Simulation summary

According to PET-OMAD-S (machine-learned potential), KLiTlAs (R3m) has an elastic stiffness c44 of 9.42 GPa, a polycrystalline Poisson's ratio ν (Hill average) of 0.257, a longitudinal acoustic velocity (polycrystalline average) of 2.745 km/s, a transverse sound velocity v_t of the polycrystalline aggregate of 1.569 km/s and an elastic-constant Debye temperature T_D of 172.2 K.
At the DFT (PBEsol) level, CaNi5 (P6/mmm) (on the lattice of GdNi5) shows a computed E_gap of 0.00 eV.
According to MACE-MPA-0 (machine-learned potential), ScPd2Ga4 (R-3m, #166) (remark: without LO-TO splitting) has a highest-frequency Γ mode without LO–TO splitting of 225 1/cm.
At the DFT (PBEsol) level, UCo2Ni2Sn (Imm2) (+3.6% biaxial strain in the (100) plane) shows a maximum first-shell bond length around tin of 3.040 Å and a perpendicular strain ε_⊥ along the (100) normal of -3.433 %.
At the DFT (PBEsol) level, ScSnIO6 (P312, #149) shows a lowest photon energy hν with α ≥ 10 μm⁻¹ of 2.107 eV, a 589 nm reflectivity of 28.97 % and a lowest zone-center optical phonon frequency (negative if imaginary) of 75.67 1/cm.
At the DFT (PBEsol) level, CuNbO3 (P2_1/c, #14) ((001)-plane biaxial strain: -1%) shows an average volume per atom of 10.8 Å³/atom. Measurements on unstrained CuNbO3 (C2/m) find a volume of 13.54 Å³/atom (diffraction).
According to DFT (r2SCAN), Ba4NiBiO8 (Cmmm) (+4.5% uniaxial strain along [001]) has a DOS within ~0.4 eV of E_F of 0.170 states/eV per atom, a strain-induced change in total energy of 14.00 meV/atom and a longitudinal stress in uniaxial tension (+) or compression (−) of 6.267 GPa.
According to DFT (PBEsol), Au2Cu3NiBi2 (Amm2) has a heat of formation of 0.11 eV atom⁻¹.
According to revPBE0, In5P2As3 (I-4m2, #119) (+1.6% equibiaxial strain in (110), other strain components zero) (remark: doubtful: the k-mesh, or the interpolation on it, may be too coarse) has a computed minimum direct band gap of 1.051 eV. Experiment gives In5P2As3 (alloy, F-43m) a band gap of 0.79 eV (film, 77 K, photoluminescence).
According to DFT (r2SCAN), TiSn3S8 (R-3m) (+2% biaxial strain in the (11-20) plane) has a strain-induced change in total energy of 5.262 meV/atom and an average in-plane stress (tensile positive) of 1.909 GPa.
According to MACE-MPA-0 (machine-learned potential), Ti2Nb2C3 (R-3m) has a heat of formation of -0.71 eV atom⁻¹.
At the SevenNet-l3i5 (machine-learned potential) level, LaZnAg3Si2 (Amm2, #38) shows a heat of formation of -0.35 eV atom⁻¹.